Computed values

Formula	Space group	experiment	Functional	Average volume per atom [Å³/atom]
CoTe2	Pa-3	CoTe2 (Pnnm): volume = 21.60 Å³/atom (diffraction)	DFT-r2SCAN	21.6
Rb3La2DySe6	C2/m	-	r²SCAN+rVV10	32.4
tetragonal Ba1 Si1 Sr1	P4/nmm, no. 129	-	DFT-r2SCAN	37.3
orthorhombic Ba1 Li1 S3 Sc1	Cmcm, no. 63	-	DFT-r2SCAN	21.8
MnAmSbO6	P-31c	-	r²SCAN+U	12.7
rhombohedral Pa1 Rb3 Se8 U3	R-3m, no. 166	-	r²SCAN+rVV10	33.7
Ba6IrPtAu2	R3	-	DFT-r2SCAN	40.7
BaCaAmSbO6	C2/c	-	DFT-r2SCAN	14.8
monoclinic Ce1 O6 Se2	P2<sub>1</sub>/c, no. 14	-	DFT-r2SCAN	14.8
cubic F6 Pd1 Rb2 Zn1	Fm-3m, no. 225	-	DFT-r2SCAN	14.9
monoclinic Ce3 Hg1 K3 Se8	C2/m, no. 12	-	r²SCAN+rVV10	31.3
Y3Te4	I4/mmm	-	r²SCAN+rVV10	32.4
Ti3Ta3Sn2	Pmm2	-	DFT-r2SCAN	18.4
monoclinic Ga1 In3 Sn1	P2<sub>1</sub>/m, no. 11	-	DFT-r2SCAN	25.4
monoclinic Cl9 K3 Li1 V2	C2/m, no. 12	-	r²SCAN+U	24.0
monoclinic C3 Mn2 V4 Zn3	C2/c, no. 15	-	DFT-r2SCAN	11.7
cubic Co1 Fe1 In1 Nb1	F-43m, no. 216	-	DFT-r2SCAN	14.8
Cr3Fe	P2/m	-	DFT-r2SCAN	12.3
Cu3PTe4	Pmn21	-	r²SCAN+rVV10	25.1
rhombohedral Li3 Np3 S8 Ti1	R-3m, no. 166	-	DFT-r2SCAN	21.7
rhombohedral Ga1 La4 Zn3	R-3m, no. 166	-	DFT-r2SCAN	26.6
orthorhombic Cu1 Ir1 Mg1	Imma, no. 74	-	DFT-r2SCAN	15.0
monoclinic Ba1 O3 Ti1	C2/c, no. 15	Ba1 O3 Ti1 (R3m): volume = 12.84 Å³/atom (diffraction)	DFT-r2SCAN	15.8
monoclinic Na1 O8 Pd1 S2	C2/m, no. 12	-	DFT-r2SCAN	12.6